{"formula": "VFeSr2O6", "sg": "P4/mmm", "case": "external pressure of 16 GPa", "xc": "DFT-PBEsol", "magnetization M [μB/atom]": 0.26}
{"formula": "awaruite (FeNi3)", "case": "in the Ni3Al lattice", "xc": "revPBE", "magnetization M [μB/atom]": 1.20, "lab value": "unstrained FeNi3 (Pm-3m): saturation moment per atom = 1.183 μB (magnetic induction)"}
{"formula": "Ca4VNbO8", "sg": "Cmmm", "xc": "DFT-r2SCAN", "magnetization M [μB/atom]": 0.00}
{"formula": "Co3Cu", "sg": "I4/mmm", "case": "-0.8% biaxial strain in the (110) plane", "xc": "DFT-PBEsol", "magnetization M [μB/atom]": 1.24}
{"formula": "Co2AgSn", "sg": "Fm-3m", "xc": "RPBE", "remark": "not the ground state", "magnetization M [μB/atom]": 0.51}
{"formula": "AgCrO2", "sg": "C2/m", "case": "-1.5% biaxial strain in the (010) plane", "xc": "DFT-PBEsol", "magnetization M [μB/atom]": 0.00}
{"formula": "Ru2CaBaO6", "sg": "Imm2", "case": "in the BaSrRu2O6 lattice", "xc": "DFT (LDA)", "magnetization M [μB/atom]": 0.17}
{"formula": "Cu2AgCo", "sg": "Pmm2", "case": "+1.6% [001] uniaxial strain, lateral dimensions fixed", "xc": "DFT-PBEsol", "magnetization M [μB/atom]": 0.40}
{"formula": "Ni", "sg": "Fm-3m", "case": "-1.5% uniaxial strain along [110]", "xc": "DFT-PBEsol", "magnetization M [μB/atom]": 0.66, "lab value": "unstrained Ni (Fm-3m): saturation moment per atom = 0.6043 μB"}
{"formula": "NiCu", "sg": "P-6m2", "case": "on the lattice of NiPt", "xc": "revPBE", "remark": "doubtful", "magnetization M [μB/atom]": 0.13}
{"formula": "ZnNiK2F6", "sg": "P4/mmm", "xc": "DFT-r2SCAN", "magnetization M [μB/atom]": 0.00}
{"formula": "ReWSe4", "sg": "P-6m2", "xc": "PBE+D3(BJ)", "magnetization M [μB/atom]": 0.06}
{"formula": "austenitic GaMnNi2", "case": "(111) plane strained biaxially by +4.5%", "xc": "DFT-PBEsol", "magnetization M [μB/atom]": 1.03, "lab value": "unstrained GaMnNi2 (L21, Fm-3m): saturation moment per atom = 1.04 μB (spontaneous magnetisation at 4.2 or 5 K)"}
{"formula": "Ga17Ag5Y4Eu2", "sg": "C2/m", "xc": "PBE+U", "magnetization M [μB/atom]": 0.00}
{"formula": "LaCeO3", "sg": "P3m1", "case": "+2.4% biaxial strain in the (0001) plane", "xc": "PBEsol+D3(BJ)", "magnetization M [μB/atom]": 0.20}
{"formula": "B2 CoFe", "sg": "Pm-3m", "xc": "WC", "magnetization M [μB/atom]": 2.22, "lab value": "saturation moment per atom = 2.4 μB (nearly complete atomic order)"}